First-principles data

Compound & Space group & System & Theory & Result & observed \\
\hline
KSe₃Sn₂ & No. 164 & - & r2SCAN+rVV10 & crystal density 5.11 g/cm3; energy relative to the most stable decomposition products 54 meV/atom; cohesive energy 3.37 eV/atom; DOS at the Fermi level 0.93 per eV per atom & - \\
ErVO4 & I41/amd & - & r2SCAN meta-GGA & K0 150 GPa & bulk modulus = 134 GPa (single crystal, single-crystal XRD in helium) \\
layered lithium trititanate & - & - & r2SCAN meta-GGA & κ_lat along the a axis at room temperature from the phonon Boltzmann equation in r2SCAN 2.55 W/(m·K); κL along b at room temperature (r2SCAN, phonon BTE) 6.85 W/(m·K); c-axis lattice thermal conductivity at room temperature from the Boltzmann transport equation with r2SCAN 4.97 W/(m·K); phonon mean-free-path at a normalised accumulated thermal conductivity of 0.5 at room temperature (Peierls–Boltzmann equation, r²SCAN) 23.6 nm; κL (avg., isotopically pure, 300 K, r2SCAN-BTE) 4.73 W/(m·K); four-phonon contribution to the total scattering rate of heat-carrying phonons at room temperature (BTE, r2SCAN) 6.5 % & - \\
Ni2TiSi & P63/mmc & - & r2SCAN meta-GGA & K0 200 GPa & - \\
dysprosium stannate & No. 227 & temperature: 300, grain: 20, mass of: Dy, mass: 120.0 & Boltzmann equation in the hybrid HSE06, with Dy's mass set to 120 & wave-like tunneling fraction of κL at room temperature from the HSE06 Boltzmann transport equation with one element's atomic mass altered 17.64 %; four-phonon scattering fraction for heat-carrying phonons at room temperature (BTE, HSE06, one element's mass changed) 14.8 %; MFP above which phonons carry half of the heat at room temperature (HSE06 Boltzmann transport, mass of one element altered) 23.8 nm; a-axis lattice thermal conductivity at room temperature (BTE, HSE06, atomic mass of one element modified) 3.10 W/(m·K); κL along b at room temperature (BTE, HSE06, one element's mass modified) 3.10 W/(m·K); c-axis κL at room temperature (HSE06, phonon BTE, one element's mass modified) 3.10 W/(m·K) & - \\
chalcopyrite CuGaS2 & I-42d & temperature: 300 & DFT (PBEsol) & PBEsol phonon thermal conductivity in the c direction at room temperature from the Boltzmann transport equation 15.53 W/(m·K) & thermal conductivity = 9.3 W/(m K) (295 K) \\
Ti5Sn2 & C2/m & (31-1) surface & DFT (PBEsol) & γ_surf 1.7 J m-2 & - \\
cubic SrVO3 & Pm-3m & (211) surface & r2SCAN meta-GGA & γ_surf 1.0 J m-2 & - \\
Mg₂TiZr₂ & No. 139 & - & r2SCAN meta-GGA & √⟨v_F²⟩ 4.05 10⁵ m/s; plasma energy along the a direction 3.73 eV; unscreened plasma frequency along b 3.73 eV; plasma frequency along the c axis 2.68 eV & - \\
BiZnO2Cl & P21/m & - & r2SCAN+rVV10 & crystal density 6.41 g/cm3; energy relative to the most stable decomposition products 76 meV/atom; cohesive energy 3.74 eV/atom & - \\
Cr₂O₉Sc₄ & No. 165 & temperature: 300 & Boltzmann equation in r2SCAN & mean relative phonon linewidth at room temperature (r2SCAN) 1.2 %; relative coherence contribution to the lattice thermal conductivity at room temperature (BTE, r2SCAN) 5.08 % & - \\
manganese aluminate spinel & - & - & r2SCAN+U & magnetic moment per atom 0.0 μ_B/atom & - \\
(100)-oriented Cs₂NdO₁₅P₅ surface & No. 9 & - & r2SCAN meta-GGA & γ_surf 0.7 J m-2 & - \\
O₇Rb₂Tl₄ & No. 162 & - & r2SCAN+rVV10 with the gap of HSE06, with independent particles & k (film, λ = 633 nm) 0.37; optical constant n of the film at a wavelength of 633 nm 2.53 & - \\
Bi2Te2O5(TeO3)2 & P21/c & - & r2SCANh & enthalpy of formation -1.1 eV/atom & - \\
GeHf₂Mn₃ & No. 194 & - & r2SCAN meta-GGA & calculated energy band gap 0.0 eV & - \\
Ba₂InLi₂ & No. 15 & - & r2SCAN meta-GGA & G-modulus 7 GPa; Young's modulus 18 GPa & - \\
Co₄MnTa & No. 216 & - & r2SCAN meta-GGA & magnetic moment per atom 1.6 μ_B/atom & - \\
CaSiO3 & Imma & - & r2SCAN meta-GGA & lattice contribution to the thermal conductivity at room temperature, maximized over direction (Boltzmann equation, r2SCAN functional) 12.03 W/(m·K) & - \\
Ag₆SnZn & No. 38 & - & phonons alone in r2SCAN, at 300 K & electron MFP at room temperature 13.4 nm & - \\
CuLuS₂ & No. 156 & - & r2SCAN meta-GGA & magnetic moment per atom 0.0 μ_B/atom & - \\
NZnZr₃ & No. 63 & - & r2SCAN meta-GGA & spread of the SC gap Δ(k) over the FS (r2SCAN, incl. any SOC correction) 62 %; clean-limit London penetration depth (r2SCAN, with any spin-orbit correction) 74 nm; intrinsic coherence length ξ0 (r²SCAN, SOC-corrected where applicable) 190 nm; λ × mean-squared phonon energy from r2SCAN (SOC correction included, if any) 254 meV²; logarithmic moment ω_log of the Eliashberg spectral function at the r2SCAN level, after any spin-orbit correction 16.9 meV; thermodynamic critical field Hc at 0 K 18 mT & - \\
InO₂Pb & No. 166 & - & r2SCAN meta-GGA & volume 17 Å³/atom & - \\
CaLa2CoO6 & R-3 & - & r2SCAN+U & calculated lowest direct bandgap 2.03 eV & - \\
HgCdO2 & C2/m & - & r2SCAN meta-GGA & enthalpy of formation -0.9 eV/atom & - \\
UZrC2 & R-3m & - & r2SCAN meta-GGA & crystal density 10.25 g/cm3; energy relative to the most stable decomposition products 10 meV/atom; cohesive energy 7.23 eV/atom; DOS at the Fermi level 0.55 per eV per atom & - \\
Ba₈Ca₃Nb₅O₂₄ & No. 139 & - & r2SCAN meta-GGA & largest atomic magnetic moment 0.10 μB; volume magnetization μ0M 0.02 T; abs((N_↑ − N_↓)/(N_↑ + N_↓)) at EF 80 %; min(E_non-FM) − EFM 4 meV per magnetic atom & - \\
(221)-oriented B2 CuSc surface & No. 221 & - & r2SCAN+rVV10 & E_vac − EF 3.4 eV & - \\
AlNaTe₂ & No. 140 & - & r2SCAN+rVV10 & crystal density 4.42 g/cm3; energy relative to the most stable decomposition products -5 meV/atom; cohesive energy 3.28 eV/atom & - \\
BaPr3Ni2O8 & Amm2 & - & PBEsol+U, on the structure from r2SCAN+U & electronic contribution to the dielectric constant 10.30 & - \\
YMn2Ge2 & I4/mmm & - & r2SCAN meta-GGA & volume 18 Å³/atom & - \\
AlCuHg₂S₄ & No. 121 & wavelength: 940, thickness: 600, diameter: 5, bias: 1.2, gap: HSE06, bands: hse06 & AMSET (on HSE06's bands) & μn (photodiode) 148.8 cm2/V·s; hole drift mobility in the photodiode 3.2 cm2/V·s & - \\